Task: estimate the PET-OMat-S (machine-learned potential) result for ordered LaZn2Al0.5Ga1.5 (space group C222, orthorhombic).
Answer: V/N 20.1 Å³ per atom

Q: What does r2SCAN meta-GGA give for Cs2MgSiTe4 (space group I-42m, tetragonal)?
A: The V/N is 38.7 Å³ per atom.

Task: estimate the DFT-LDA result for Nb3WMo4 (space group P4/mmm, tetragonal).
Answer: V/N 15.8 Å³ per atom

Task: estimate the HSE06 hybrid DFT result for V4AlMo3 (space group Fmmm, orthorhombic).
Answer: V/N 14.1 Å³ per atom

Task: estimate the r2SCAN meta-GGA result for Zr3Zn (space group I4/mmm, tetragonal).
Answer: V/N 20.6 Å³ per atom

Q: What does r2SCAN meta-GGA give for ordered CaHf0.5Zr0.5Sb2 (space group P2/m, monoclinic)?
A: The V/N is 28.1 Å³ per atom.

Task: estimate the DFT (PBEsol) result for Rh2CoNi (space group C2/m, monoclinic).
Answer: V/N 12.2 Å³ per atom

Task: estimate the r2SCAN meta-GGA result for CsInS2 (space group C2/c, monoclinic).
Answer: V/N 35.4 Å³ per atom

Task: estimate the r2SCAN meta-GGA result for MgYAuGa (space group F-43m) (+1% uniaxial strain along [110]).
Answer: V/N 20.4 Å³ per atom

Q: What does MS0 give for In4GaN2Sb3 (space group R3m)?
A: The V/N is 25.1 Å³ per atom.

Q: What does SevenNet-0 (machine-learned potential) give for hexagonal diamond tin (space group P6_3/mmc, hexagonal)?
A: The V/N is 36.7 Å³ per atom.
In experiments on Sn (I41/amd), the volume is 27.05 Å³/atom (diffraction).

Task: estimate the HSE06 hybrid DFT result for Co2NiPt2Cu (space group I4/mmm, tetragonal).
Answer: V/N 13.5 Å³ per atom

Task: estimate the r2SCAN-L result for NbZrCN (space group Pmm2, orthorhombic).
Answer: V/N 11.7 Å³ per atom

Task: estimate the r2SCAN meta-GGA result for TiAgCuSn (space group F-43m, cubic).
Answer: V/N 16.8 Å³ per atom

Task: estimate the PET-OMAD-S (machine-learned potential) result for Mg2Pd2Al (space group Immm, orthorhombic) (uniaxial [001] strain of +0.5%).
Answer: V/N 17.3 Å³ per atom

Q: What does PET-MAD-S 1.6 (machine-learned potential) give for PtSn4 (space group Ccce, orthorhombic)?
A: The V/N is 24.0 Å³ per atom.
Experimentally, PtSn4 (Ccce) has a volume of 23.39 Å³/atom (diffraction).